Simulation summary

We ran r2SCAN+rVV10 on Hg substituting for Sb in ScGeSbTe4 [No. 160] (1 out of 4) and found that its a-axis lattice constant is 4.147 Å, its length of lattice vector c is 42.30 Å and its volumetric strain based on volume per atom is -0.462 %.
We ran r2SCAN on P substituting for S in KPt2S3 [No. 166] (1 out of 12) and found that its a-axis lattice constant is 7.135 Å, its length of lattice vector c is 19.14 Å, its average distance from the impurity site to the 3 nearest atoms is 2.287 Å and its volumetric strain based on volume per atom is 0.561 %.
When As substituting for Te (site 5 of 6) in ordered Mg0.5Zn0.5Te [No. 156] (5.56% As-doped) is calculated with PBEsol, the a-axis lattice constant is 4.368 Å, the length of lattice vector c is 21.93 Å, the average distance from the impurity site to the 4 nearest atoms is 2.513 Å and the volumetric strain based on volume per atom is -1.277 %.
When wurtzite boron monophosphide is calculated with LDA, the a-axis lattice constant is 3.164 Å and the length of lattice vector c is 5.250 Å.
We ran PBEsol on L12 AuCu3 [Pm-3m] and found that its a-axis lattice constant is 3.711 Å, its crystal density is 12.60 g/cm3, its nearest-neighbor distance averaged over all atoms is 2.624 Å and its minimum distance between any two atoms is 2.624 Å. Experiment gives AuCu3 (Pm-3m) a = 3.74 Å (ordered cubic).
We ran r2SCAN on Al substituting for Si (site 2 of 2) in ordered Nb0.5Ta0.5TiSi2 [No. 47] (1 out of 16) and found that its a-axis lattice constant is 3.574 Å, its lattice constant b is 4.506 Å, its length of lattice vector c is 7.546 Å, its average distance from the impurity site to the 12 nearest atoms is 2.773 Å and its volumetric strain based on volume per atom is 0.591 %.
We ran r2SCAN on Zr substituting for Hf in HfMoN2 [No. 187] (11.1% Zr-doped) and found that its a-axis lattice constant is 2.949 Å, its length of lattice vector c is 5.806 Å, its average distance from the impurity site to the 6 nearest atoms is 2.333 Å and its volumetric strain based on volume per atom is 0.256 %.
When ZnO (zinc monoxide) is calculated with PBE, the a-axis lattice constant is 3.280 Å, the length of lattice vector c is 5.294 Å, the crystal density is 5.481 g/cm3, the nearest-neighbor distance averaged over all atoms is 1.999 Å and the minimum distance between any two atoms is 1.999 Å. As measured, it has a = 3.25, c = 5.204 Å (bulk) and a density of 5.606 g/cm³ (zincite).
We ran rVV10 on Ni substituting for Mn in MnTaSe2Te2 [No. 187] (1 out of 4) (remark: not the ground state) and found that its a-axis lattice constant is 3.578 Å, its length of lattice vector c is 13.09 Å, its average distance from the impurity site to the 6 nearest atoms is 2.654 Å and its volumetric strain based on volume per atom is -0.712 %.
When N substituting for C (site 1 of 2) in Ta6AlSiC4 [No. 187] (1 out of 16) is calculated with r2SCAN, the a-axis lattice constant is 3.109 Å, the length of lattice vector c is 18.62 Å, the average distance from the impurity site to the 6 nearest atoms is 2.232 Å and the volumetric strain based on volume per atom is -0.116 %.
We ran r2SCAN on S substituting for Sb in ZnSnSb2 (zinc tin antimonide) [No. 122] (1 out of 16) (remark: doubtful: the k-mesh, or the interpolation on it, may be too coarse) and found that its a-axis lattice constant is 6.355 Å and its length of lattice vector c is 12.40 Å.
When Na3SbSe3 [No. 198] is calculated with PBE, the a-axis lattice constant is 9.074 Å. In experiments on Na3SbSe3 (P213), a = 9.023 Å (single crystal, 123 K, single-crystal X-ray diffraction).
We ran PBEsol on Al substituting for Ge in alpha-PbO2-type GeO2 [Pbcn] (1 in 8) and found that its a-axis lattice constant is 4.293 Å, its lattice constant b is 5.359 Å, its length of lattice vector c is 4.792 Å, its average distance from the impurity site to the 6 nearest atoms is 1.901 Å and its volumetric strain based on volume per atom is -0.167 %.
We ran LDA on Al substituting for Zn (site 2 of 2) in 4H-zinc(II) sulfide (25% Al doping, +0.5% biaxial strain in the (0001) plane) and found that its a-axis lattice constant is 3.766 Å, its length of lattice vector c is 12.13 Å, its average distance from the impurity site to the 4 nearest atoms is 2.279 Å and its volumetric strain based on volume per atom is -0.224 %.
We ran PBE on Ga substituting for C in NaYC2O6 [No. 5] (1 out of 6) and found that its a-axis lattice constant is 7.068 Å, its lattice constant b is 5.308 Å, its length of lattice vector c is 7.367 Å, its average distance from the impurity site to the 3 nearest atoms is 1.805 Å and its volumetric strain based on volume per atom is 5.509 %.
We ran PBEsol on Ti substituting for Ta (12-fold site) in Ta3B4 [No. 71] (1 out of 15) and found that its a-axis lattice constant is 3.117 Å, its lattice constant b is 3.271 Å, its length of lattice vector c is 13.96 Å, its average distance from the impurity site to the 12 nearest atoms is 2.429 Å and its volumetric strain based on volume per atom is -0.466 %.